Task: estimate the DFT-PBE result for ordered Al₁.₅Ga₀.₅S₃ (R3) (+0.75% uniaxial strain parallel to [0001]) (remark: without LO-TO splitting).
Answer: highest phonon wavenumber at q = 0 (without LO–TO splitting) 381 cm-1

Measurements on I1 Rb1 (Fm-3m) find a highest zone-centre phonon of 76 cm⁻¹ (film, far-infrared transmission).
Task: estimate the DFT-PBE result for I1 Rb1 (P6₃/mmc) (pressure: 1 GPa, input structure: P63/mmc) (remark: without LO-TO splitting).
Answer: highest phonon wavenumber at q = 0 (without LO–TO splitting) 96 cm-1

Task: estimate the DFT (LDA) result for GaInAsSb (R3m) (remark: without LO-TO splitting).
Answer: highest phonon wavenumber at q = 0 (without LO–TO splitting) 247 cm-1

Q: What does DFT-PBEsol give for ordered Mg₀.₂₅Zn₀.₇₅O (R3m) (remark: without LO-TO splitting)?
A: The highest phonon wavenumber at q = 0 (without LO–TO splitting) is 596 cm-1.

Task: estimate the DFT-PBEsol result for C2 Hf1 Si1 (P6₃mc) (biaxially strained by +0.5% in the (10-10) plane) (remark: without LO-TO splitting).
Answer: highest phonon wavenumber at q = 0 (without LO–TO splitting) 832 cm-1

Q: What does DFT-r2SCAN give for Cd2SSe (P-6m2) (+1.2% biaxial strain in the (0001) plane) (remark: without LO-TO splitting)?
A: The highest phonon wavenumber at q = 0 (without LO–TO splitting) is 214 cm-1.

Task: estimate the GFN1-xTB (tight binding) result for AlW6 (Fmmm) (remark: without LO-TO splitting).
Answer: highest phonon wavenumber at q = 0 (without LO–TO splitting) 282 cm-1

Q: What does PET-OMAD-S (machine-learned potential) give for Al2 Ga1 N4 Sc1 (P-42m) (remark: without LO-TO splitting)?
A: The highest phonon wavenumber at q = 0 (without LO–TO splitting) is 694 cm-1.

Task: estimate the PET-OMat-S (machine-learned potential) result for S8 Sn3 Ti1 (R-3m) (remark: without LO-TO splitting).
Answer: highest phonon wavenumber at q = 0 (without LO–TO splitting) 317 cm-1

In the lab, unstrained O2 Ti1 (rutile, P42/mnm) shows a highest zone-centre phonon of 826 cm⁻¹ (Raman).
Task: estimate the DFT-PBEsol result for O2 Ti1 (Fd-3m) (-2.25% equibiaxial strain in (110), other strain components zero) (remark: without LO-TO splitting).
Answer: highest phonon wavenumber at q = 0 (without LO–TO splitting) 1058 cm-1

Q: What does DFT-PBE give for ordered Mg₀.₅Zn₀.₅O (Cmmm) (biaxially strained by +0.8% in the (001) plane) (remark: without LO-TO splitting)?
A: The highest phonon wavenumber at q = 0 (without LO–TO splitting) is 569 cm-1.

Task: estimate the DFT-PBE result for ordered Hg₀.₅Mg₀.₅S (P3m1) (+2% uniaxial strain parallel to [0001]) (remark: without LO-TO splitting).
Answer: highest phonon wavenumber at q = 0 (without LO–TO splitting) 309 cm-1

Task: estimate the DFT-PBE result for Hf1 Mg1 O3 (Pm-3m) (remark: without LO-TO splitting).
Answer: highest phonon wavenumber at q = 0 (without LO–TO splitting) 652 cm-1

Q: What does rigid-ion Morse (force field) give for Mg3 O7 Zr2 (I4/mmm) (remark: without LO-TO splitting)?
A: The highest phonon wavenumber at q = 0 (without LO–TO splitting) is 946 cm-1.

Task: estimate the DFT-PBEsol result for O7 Si2 Sn1 Zn1 (C2) (remark: without LO-TO splitting).
Answer: highest phonon wavenumber at q = 0 (without LO–TO splitting) 1123 cm-1

Task: estimate the PET-OMat-S (machine-learned potential) result for Mo1 Si8 Ta2 V1 (P4/mmm) (remark: without LO-TO splitting).
Answer: highest phonon wavenumber at q = 0 (without LO–TO splitting) 395 cm-1

Q: What does PET-OMAD-S (machine-learned potential) give for Ge1 Hf2 N4 (Pm) (remark: without LO-TO splitting)?
A: The highest phonon wavenumber at q = 0 (without LO–TO splitting) is 874 cm-1.

In the lab, unstrained BaTiO3 (P4mm) shows a highest zone-centre phonon of 519 cm⁻¹ (polycrystal, Raman).
Q: What does r2SCAN+D3(BJ) give for tetragonal BaTiO₃ (P4mm) (biaxially strained by +2.4% in the (100) plane) (remark: without LO-TO splitting)?
A: The highest phonon wavenumber at q = 0 (without LO–TO splitting) is 576 cm-1.

Task: estimate the DFT (LDA) result for B2NP (P-6m2) (remark: without LO-TO splitting).
Answer: highest phonon wavenumber at q = 0 (without LO–TO splitting) 1374 cm-1

Q: What does WC give for B2 PtAl (Pm-3m) (remark: without LO-TO splitting)?
A: The highest phonon wavenumber at q = 0 (without LO–TO splitting) is 220 cm-1.

In experiments on SrTiO3 (cubic perovskite, Pm-3m) at ambient pressure, the highest zone-centre phonon is 546 cm⁻¹ (earlier experimental reports).
Task: estimate the PET-MAD-S 1.6 (machine-learned potential) result for cubic SrTiO3 (Pm-3m) (at 4 GPa) (remark: without LO-TO splitting).
Answer: highest phonon wavenumber at q = 0 (without LO–TO splitting) 544 cm-1

Task: estimate the DFT-PBE result for α-Ti (-2.4% equibiaxial strain in (0001), other strain components zero) (remark: without LO-TO splitting).
Answer: highest phonon wavenumber at q = 0 (without LO–TO splitting) 202 cm-1

Task: estimate the DFT-PBE result for C1 O6 Sn2 (C222) (remark: without LO-TO splitting).
Answer: highest phonon wavenumber at q = 0 (without LO–TO splitting) 1059 cm-1

Task: estimate the DFT-PBE result for Na2 O6 Sb1 Ta1 (R-3) (remark: without LO-TO splitting).
Answer: highest phonon wavenumber at q = 0 (without LO–TO splitting) 864 cm-1